Simulation summary

compound  space group  case  method  result  experimental value
orthorhombic HfTi3CN  No. 38  W-for-Hf substitution, sublattice concentration 1/4  PBEsol  unit-cell parameter a 3.094 Å; length of lattice vector b 6.988 Å; cell parameter along the c axis 7.195 Å; average distance from the dopant site to its 3 nearest neighbors 2.121 Å; atomic volume change ΔΩ/Ω0 -1.856 %  -
A15 trimolybdenum silicide  No. 223  W-for-Mo substitution, doped with 4.17% tungsten  PBEsol  unit-cell parameter a 4.859 Å; average distance from the dopant site to its 14 nearest neighbors 2.824 Å; atomic volume change ΔΩ/Ω0 0.074 %  -
monoclinic InGa5As6  No. 6  Sn-for-As substitution (site 3 of 6), doped with 8.33% tin  PBEsol  unit-cell parameter a 7.091 Å; length of lattice vector b 4.021 Å; cell parameter along the c axis 10.10 Å; average distance from the dopant site to its 4 nearest neighbors 2.639 Å; atomic volume change ΔΩ/Ω0 1.978 %  -
aluminum nitride  -  -  PBEsol  unit-cell parameter a 3.114 Å; cell parameter along the c axis 4.983 Å  a = 3.112, c = 4.981 Å (wurtzite)
trigonal nickel(II) sulfide  No. 164  Se-for-S substitution, sublattice concentration 1/18  PBE  unit-cell parameter a 3.464 Å; cell parameter along the c axis 5.195 Å; average distance from the dopant site to its 6 nearest neighbors 2.477 Å; atomic volume change ΔΩ/Ω0 0.884 %  -
AuSn  -  (10-10) film, about 12 Å thick  PBE  unit-cell parameter a 4.414 Å; length of lattice vector b 5.660 Å; mean NN distance 2.842 Å; geometric thickness (center to center of the outermost atoms) 9.745 Å  -
B1 magnesium selenide  -  -  PBE  unit-cell parameter a 5.508 Å; density ρ 4.105 g/cm³; mean NN distance 2.754 Å; mean interatomic distance between selenium and its 6 nearest neighbouring atoms 2.754 Å  a = 5.451 Å (NaCl type), density 4.21 g/cm³ (rock salt)
orthorhombic SnSi3O8  No. 71  -  PBE  unit-cell parameter a 5.681 Å; length of lattice vector b 6.118 Å; cell parameter along the c axis 6.330 Å; density ρ 4.996 g/cm³; mean NN distance 1.812 Å; mean interatomic distance between silicon and its 4 nearest neighbouring atoms 1.796 Å  -
hexagonal SnSiC2  No. 186  N-for-C substitution (next to 3 Si and 1 Sn), sublattice concentration 1/16  PBE  unit-cell parameter a 3.343 Å; cell parameter along the c axis 11.04 Å; average distance from the dopant site to its 4 nearest neighbors 2.108 Å; atomic volume change ΔΩ/Ω0 0.028 %  -
Heusler FeCo2In  Fm-3m  Pt substituting for Co, 1 in 16  PBEsol  unit-cell parameter a 5.919 Å; average distance from the dopant site to its 8 nearest neighbors 2.638 Å; atomic volume change ΔΩ/Ω0 1.797 %  -
trigonal Zr2TiN3  No. 164  Hf-for-Zr substitution, doped with 25% hafnium  PBEsol  unit-cell parameter a 3.144 Å; cell parameter along the c axis 7.654 Å  -
InGaO3  R32  Si substituting for Ga, 1 in 8  PBEsol  unit-cell parameter a 5.287 Å; cell parameter along the c axis 13.87 Å; average distance from the dopant site to its 6 nearest neighbors 1.853 Å; atomic volume change ΔΩ/Ω0 -0.178 %  -
cubic perovskite calcium stannate  No. 221  -  PBE  unit-cell parameter a 4.066 Å; density ρ 5.107 g/cm³; mean NN distance 2.202 Å; mean interatomic distance between calcium and its 12 nearest neighbouring atoms 2.875 Å  a = 3.945 Å (diffraction); CaSnO3 (perovskite type, Pnma): density 5.572 g/cm³ (X-ray cell volume)
LiCrSi2O6 pyroxene  No. 15  -  r2SCAN  unit-cell parameter a 9.574 Å; length of lattice vector b 8.604 Å; cell parameter along the c axis 5.286 Å  -
rhombohedral MgCd3Te4  No. 160  Ga-for-Cd substitution (site 2 of 3), sublattice concentration 1/12  PBEsol  unit-cell parameter a 4.589 Å; cell parameter along the c axis 44.72 Å; average distance from the dopant site to its 4 nearest neighbors 2.764 Å; atomic volume change ΔΩ/Ω0 0.039 %  -
tetragonal SnSi3  No. 115  As-for-Sn substitution, sublattice concentration 1/8  PBE  unit-cell parameter a 4.028 Å; cell parameter along the c axis 5.784 Å; average distance from the dopant site to its 4 nearest neighbors 2.470 Å; atomic volume change ΔΩ/Ω0 -1.703 %  -